DFT results

MACE-MPA-0 (machine-learned potential) predicts that C3 Mo2 Ti2 (C2/m) (remark: without LO-TO splitting) has a top optical phonon of 656 cm-1. rev-vdW-DF2 gives Pb2SnSe2Te (P-3m1) (+1.5% biaxial strain in the (10-10) plane) (remark: without LO-TO splitting) a top optical phonon of 134 cm-1. MACE-MPA-0 (machine-learned potential) predicts that Al1 Cu1 (P6/mmm) (lattice fixed to that of NiAl) (remark: without LO-TO splitting) has a top optical phonon of 407 cm-1. MACE-MPA-0 (machine-learned potential) gives RuCu2Ag (P3m1) (remark: without LO-TO splitting) a top optical phonon of 209 cm-1. rigid-ion Morse (force field) gives magnesium metasilicate (MgSiO3) (C2/m) (remark: without LO-TO splitting) a top optical phonon of 924 cm-1. Experiment gives MgSiO3 (R-3) a highest zone-centre phonon of 802 cm⁻¹ (powder, 293 K, Raman spectroscopy). DFT (r2SCAN) predicts that Al2 P1 Sb1 (P3m1) (+1% equibiaxial strain in (0001)) (remark: without LO-TO splitting) has a top optical phonon of 414 cm-1. SevenNet-0+D3(BJ) (machine-learned potential) predicts that Hf2 O6 Pb1 Sr1 (Imm2) (remark: without LO-TO splitting) has a top optical phonon of 795 cm-1. DFT (PBEsol) predicts that InGa3As4 (P3m1) (remark: without LO-TO splitting) has a top optical phonon of 261 cm-1. vdW-DF2 gives C2 Ga1 K1 O6 (R-3) (remark: without LO-TO splitting) a top optical phonon of 1297 cm-1. hybrid DFT (HSE06) gives Ba1 Ca2 Mg1 O8 Si2 (P-3) (remark: without LO-TO splitting) a top optical phonon of 1014 cm-1. HSEsol gives As1 Cu1 Na2 S4 (I-42m) (remark: without LO-TO splitting) a top optical phonon of 414 cm-1. EAM (force field) gives Al1 Cu2 Pt1 (I-4m2) (remark: without LO-TO splitting) a top optical phonon of 304 cm-1. DFT-LDA gives SiF4 (I-43m) (at 4 GPa) (remark: without LO-TO splitting) a top optical phonon of 976 cm-1. DFT-LDA gives Ge2 Hf1 Zr1 (P4/mmm) (remark: without LO-TO splitting) a top optical phonon of 259 cm-1. DFT (r2SCAN) gives PbZn3S3Te (P3m1) (remark: without LO-TO splitting) a top optical phonon of 326 cm-1. rVV10 gives 3R-WSe2 (R3m) (remark: without LO-TO splitting) a top optical phonon of 287 cm-1. As measured, WSe2 (P63/mmc) has a highest zone-centre phonon of 310 cm⁻¹ (resonant Raman scattering).